## LaGd₄N₅ [R-3m]
r2SCAN results
density: 8.70 g/cm³
energy relative to competing phases: 19 meV/atom
E_coh per atom: 6.10 eV per atom
electronic density of states at the Fermi level N(EF): 0.02 per eV per atom

## ZrSn(BO3)2 [R-3]
r2SCAN results
atomic volume: 12.2 Å^3/atom

## NaCuFe₂S₄ [I-42m]
r2SCAN results
calculated minimum direct energy gap: 0.99 eV

## Y₆NiI₁₀ [P-1]
PBE results
ΔHf: -1.24 eV per atom

## silver(I) tricyanomethanide (AgC₄N₃) [C2/c]
r2SCAN+rVV10 results
net magnetization: 0.00 Bohr magnetons per atom

## Sr₃TeS₂ [C2/m]
HSE06 results
calculated energy gap: 2.83 eV

## Ba2CoTcO6 [Fm-3m]
r2SCAN+U results
ΔHf: -2.33 eV per atom

## Fe₄V₃O₁₃ [R3m]
r2SCAN+U results
density: 3.39 g/cm³
energy relative to competing phases: 147 meV/atom

## zircon-type ytterbium(III) phosphate
r2SCAN results
density: 6.39 g/cm³
energy relative to competing phases: -162 meV/atom
E_coh per atom: 5.87 eV per atom

## YbCrTeO6 [P21212]
r2SCAN+U results
atomic volume: 11.8 Å^3/atom

## TlSbF6 [R-3]
HSE06 results
calculated minimum direct energy gap: 5.68 eV

## As₂PoTe₂ [C2/m]
r2SCAN+rVV10 results
density: 6.86 g/cm³
energy relative to competing phases: 31 meV/atom
E_coh per atom: 2.69 eV per atom

## KCoO₂ [Pna2₁]
r2SCAN+U results
calculated minimum direct energy gap: 1.70 eV

## CuFeCr₄Se₈ [F-43m]
r2SCAN results
density: 5.58 g/cm³
energy relative to competing phases: -18 meV/atom
E_coh per atom: 3.78 eV per atom

## zinc monoxide (ZnO) [F-43m]
r2SCAN results
net magnetization: 0.00 Bohr magnetons per atom
experiment: ZnO (P63mc): saturation moment per atom 0.0045 μB (298 K, defect-induced, 480 nm sputtered oxygen-tuned film; thicker films diamagnetic, SQUID magnetometry)

## Ni₂SiP [P2₁2₁2₁]
PBE results
atomic volume: 12.8 Å^3/atom

## R8 elemental silicon [R-3]
r2SCAN results
atomic volume: 18.2 Å^3/atom
experiment: Si (Fd-3m): volume 20.02 Å³/atom (298 K, diffraction)

## Ru₃Ga₂Ge₃ [P-4n2]
r2SCAN results
atomic volume: 14.8 Å^3/atom

## SiO2 [Pm]
PBE results
density: 2.55 g/cm³
energy relative to competing phases: 44 meV/atom
E_coh per atom: 6.34 eV per atom
experiment: SiO2 (hexagonal quartz-like): density 2.65 g/cm³; SiO2 (α-quartz, P3121): cohesive energy 6.3861 eV per atom (0 K)

## HfMoO₄(TeO₃) [P3m1], compare: mixture
RPBE results
RPBE equilibrium volume: 22.19 Å^3/atom
ΔEf (RPBE): -1.994 eV per atom

## β-sodium aluminum hexafluoride [Fm-3m]
PBE results
net magnetization: 0.00 Bohr magnetons per atom

## LaY2H4 [R-3m]
r2SCAN results
atomic volume: 15.8 Å^3/atom

## BaGeO₂(OH)₂ [Fdd2]
r2SCAN results
ΔHf: -1.97 eV per atom

## AgCrTiSe₄ [Ima2]
r2SCAN results
net magnetization: 0.00 Bohr magnetons per atom